DFT results

Q: What does Meep, on r2SCAN give for MnPd12Bi3 (P4/mmm)?
A: The extinction ratio of the wire-grid polariser at a wavelength of 248 nm is 22.7 dB and the WGP transmission T (λ = 248 nm) is 44 %.

Q: What does r²SCAN give for ZrNi4Zn (#216)?
A: The principal plasma energy ratio ħω_p,mid/ħω_p,max is 1, the planar-surface α_s is 37 %, the visible light transmittance of a film 10 nm thick is 29 %, the localised surface plasmon Q factor (−ε_1/ε_2) for 633 nm light is 0.43, the optical reflectance for 633 nm light is 63 % and the polarization contrast in reflectance at 633 nm is 0 points.

Task: estimate the r²SCAN result for Li3Ti4O8 (R-3m).
Answer: compression modulus 129 GPa

Task: estimate the r²SCAN result for the (100) facet of Sr2Ni5Zn5 (#65) (non-spin-polarized).
Answer: γ_surf 1.2 J m-2

Q: What does full matrix elements in PBEsol, on HSE06's bands give for SrMg2P2 (#164)?
A: The full-matrix-element hole mobility is 46 cm²/(V s).

Task: estimate the r²SCAN result for TbSF (#129).
Answer: atomic volume 16 Å³/atom
When it is measured, the volume is 16.55 Å³/atom (diffraction).

Task: estimate the r2SCAN+rVV10 result for Ti8Nb (#191).
Answer: compression modulus 115 GPa

Task: estimate the r²SCAN result for the (211) facet of Tm3Au3Sb4 (#220) (remark: may be polar).
Answer: γ_surf 1.0 J m-2

Task: estimate the r²SCAN result for the (10-14) facet of LiTbS2 (#166).
Answer: γ_surf 0.5 J m-2

Q: What does r²SCAN give for LiErO2 (#14)?
A: The atomic volume is 12 Å³/atom.
Experimentally, it has a volume of 12.66 Å³/atom (diffraction).

Task: estimate the r²SCAN result for Y5Al3 (#193).
Answer: formation enthalpy -0.3 eV per atom

Q: What does r2SCAN+rVV10 give for zinc silicate-III (#62)?
A: The compression modulus is 83 GPa.

Q: What does HSE give for Cu4HfSe4 (#215)?
A: The calculated E_g (direct) is 2.45 eV.

Q: What does first-order quasi-harmonic phonons in HSE06 (with r2SCAN's k-mesh correction) give for Ca3GaAs3 (Pnma)?
A: The V(300 K) from first-order QHA with HSE06 is 25.07 Å³/atom and the degree of cancellation of the positive part of the thermal expansion by negative-γ phonon modes at 300 K with the HSE06 hybrid functional is 0.00 %.

Q: What does r²SCAN give for Ba2YMn3O7 (Pmmm)?
A: The formation enthalpy is -2.7 eV per atom.

Task: estimate the r²SCAN result for the (001) surface of Cu3In2GaSe6 (C2).
Answer: γ_surf 0.4 J m-2

Q: What does r²SCAN give for SmAg2Zn3 (#191)?
A: The lowest optical phonon frequency ω_opt(Γ) is 64 cm⁻¹ and the maximum phonon frequency ω_max at the Gamma point (no NAC) is 213 cm⁻¹.

Q: What does r2SCAN0 give for grossite (calcium dialuminate) (remark: without LO-TO splitting)?
A: The ω_max(Γ) is 970 cm⁻¹.

Task: estimate the r2SCAN+rVV10 result for the (10-10) surface of GaAlN2 (P3m1).
Answer: γ_surf 2.3 J m-2

Task: estimate the r2SCAN+rVV10 result for RbZnCl3 (Cmc21).
Answer: total magnetic moment per atom 0.0 μ_B/atom

Q: What does perturbation theory (r2SCAN) give for LiNO3 (lithium nitrate) (#167)?
A: The ion-clamped dielectric constant passed to AMSET is 2.6.

Q: What does r²SCAN give for 1T-HfTe2 (P-3m1)?
A: The shear modulus G is 16 GPa and the Young modulus is 37 GPa.

Task: estimate the r²SCAN result for HfZr3N4 (#221).
Answer: density 8.83 g/cc, E_coh per atom 7.24 eV per atom and DOS at E_F 0.322 per eV per atom

Q: What does G0W0 from HSE06 give for pyrophanite (manganese titanate) (start: HSE06)?
A: The E_g (G0W0/HSE06) is 4.19 eV, the G0W0/HSE06 lowest spin-allowed direct bandgap is 4.25 eV, the spin splitting of the conduction band edge (HSE06+G0W0) is 0.00 eV and the splitting between majority- and minority-spin valence band edges in HSE06-based G0W0 is 0.00 eV.